C3H5ClN2O (space group P21/c) | LDA (remark: doubtful: it includes the strain energy of another functional's geometry) | enthalpy of formation: -0.39 eV/atom
Cd4Be3S6Se (space group R3m) | PBEsol | enthalpy of formation: -0.66 eV/atom
TaCoPtAl (space group F-43m) | r²SCAN-L | enthalpy of formation: -0.50 eV/atom
Ta3W2Ru (space group Cmmm) | LDA (remark: doubtful: it includes the strain energy of another functional's geometry) | enthalpy of formation: -0.21 eV/atom
SmSeF (space group P4/nmm) | PBEsol | enthalpy of formation: -2.71 eV/atom
TiSnTaTe6 (space group P3m1) | LDA (remark: doubtful: it includes the strain energy of another functional's geometry) | enthalpy of formation: -0.31 eV/atom
Sr2LaFe3O9 (space group P-3m1) | r2SCAN | enthalpy of formation: -2.48 eV/atom
Hf3SnS7Se (space group P3m1) | SCAN (remark: doubtful: it includes the strain energy of another functional's geometry) | enthalpy of formation: -1.44 eV/atom
RbLiHfF6 (space group P312) | HSE06 | enthalpy of formation: -3.62 eV/atom
FePt2Ni8 (space group C2/m) | HSE06 (remark: doubtful: it includes the strain energy of another functional's geometry) | enthalpy of formation: -0.18 eV/atom
Ta8Ru3Zn (space group P4/mmm) | r²SCAN+SOC | enthalpy of formation: -0.23 eV/atom
MnHfF6 (space group R-3) | RPA@r²SCAN (remark: doubtful: it includes the strain energy of another functional's geometry) | enthalpy of formation: -3.57 eV/atom
CaSn2S3 (space group P-3m1) | LDA | enthalpy of formation: -1.09 eV/atom
Rh2I5Br (space group Cm) | PET-OMat-S (machine-learned potential) (remark: doubtful: it includes the strain energy of another functional's geometry) | enthalpy of formation: -0.44 eV/atom
Ti4N2O5 (space group I4cm) | r2SCAN | enthalpy of formation: -2.71 eV/atom
TaS2 (space group Pa-3) | rev-vdW-DF2 | enthalpy of formation: -0.80 eV/atom [experiment: TaS2 (P63/mmc): formation enthalpy = -354 kJ/mol, or -1.223 eV/atom (powder, Kubaschewski's thermochemical tables)]